DFT results

crystal  symmetry  system  functional  mean atomic volume [Å^3/atom]  measured
rock-salt LiH  -  uniaxially strained by -1.5% along [110]  DFT (r2SCAN)  7.9  unstrained LiH (Fm-3m): volume = 8.16 Å³/atom (diffraction)
cesium manganese iodide (CsMnI3)  P6_3/mmc, #194  -  SevenNet-l3i5 (machine-learned potential)  41.8  volume = 40.42 Å³/atom (diffraction)
tantalum vanadium nitride (TaVN2)  P3m1, #156  pressure: 1.5 GPa  DFT (PBEsol)  11.5  -
cesium strontium vanadium oxide (Cs2SrV4O12)  P4/mmm, #123  -  SevenNet-0 (machine-learned potential)  19.6  volume = 18.41 Å³/atom (diffraction)
SnGeSi2O8  Cmm2, #35  biaxially strained by +1.6% in the (100) plane  DFT (PBEsol)  9.5  -
titanium silicide (TiSi)  Cmmm, #65  uniaxially strained by -1% along [100]  DFT (PBE)  14.6  -
hafnium tantalum niobium carbide (Hf2TaNbC4)  C2/m, #12  -  DFT (PBE)  11.8  -
Heusler AlTaRu2  Fm-3m, #225  -  DFT (PBEsol)  14.3  -